Simulation summary

K2Si4O9 [P63/m] | vdW-DF3-opt2 | volume: 12.1 Å^3/atom [lab value: volume 12.00 Å³/atom (diffraction)]
Ag3VO4 [C2/c, #15] | revPBE | formation enthalpy: -1.05 eV/atom
rhombohedral Sb2Te3 [R-3m, #166] | optB86b-vdW | P-wave velocity: 3.18 km/s | transverse elastic wave velocity: 1.86 km/s | characteristic Debye temperature Θ: 184 K [lab value: longitudinal speed of sound 2.95 km/s (polycrystal, 300 K, resonant ultrasound), transverse speed of sound 1.75 km/s (polycrystal, 300 K, resonant ultrasound), Debye temperature 160 K (approximate value)]
hcp Tb [P63/mmc, #194] | r2SCAN meta-GGA | cell parameter a: 3.625 angstrom | unit cell dimension c: 5.783 angstrom [lab value: a = 3.61 Å (hexagonal)]
CsCl-type TmAu [Pm-3m, #221] | rVV10 | cell parameter a: 3.576 angstrom [lab value: a = 3.516 Å (diffraction)]
HT-LiCoO2 | B3LYP (remark: the highest polar mode's) | frequency of the q = 0 transverse optical mode: 610 cm^-1
rhombohedral Bi2Te3 [R-3m], on the r2SCAN+rVV10 structure | r2SCANh | calculated energy gap: 1.04 eV [lab value: band gap 0.14 eV (rhombohedral)]
zinc-blende CdSe [F-43m] | vdW-DF3-opt2 | polycrystalline shear modulus G: 14.1 GPa | tensile modulus (isotropic): 38.6 GPa | ν (polycrystalline): 0.369 | stiffness matrix element C11: 59.4 GPa | stiffness matrix element C12: 43.8 GPa | stiffness matrix element C13: 43.8 GPa [lab value: CdSe (F-43m): Young's modulus 53 GPa (film, on GaSb (211)B substrate, nanoindentation); CdSe (P63mc): shear modulus 15.3 GPa, Poisson's ratio 0.37]
delta-YH2 [Fm-3m, #225] | PET-OMat (a learned potential that was trained on PBE), at its own relaxed structure and not DFT's | volume: 11.8 Å^3/atom [lab value: volume 12.02 Å³/atom (diffraction)]
rhombohedral Bi2Se3 [R-3m] | MS2 | stiffness matrix element C33: 16.2 GPa | stiffness matrix element C44: 8.7 GPa | stiffness matrix element C66: 26.6 GPa
CePt [Cmcm] | rVV10 | spin moment of cerium: 0.65 μB
body-centered tetragonal NbO2 [I41/a, #88] | revPBE+D3 | cell parameter a: 13.694 angstrom | unit cell dimension c: 6.012 angstrom [lab value: a = 13.696, c = 5.981 Å (diffraction)]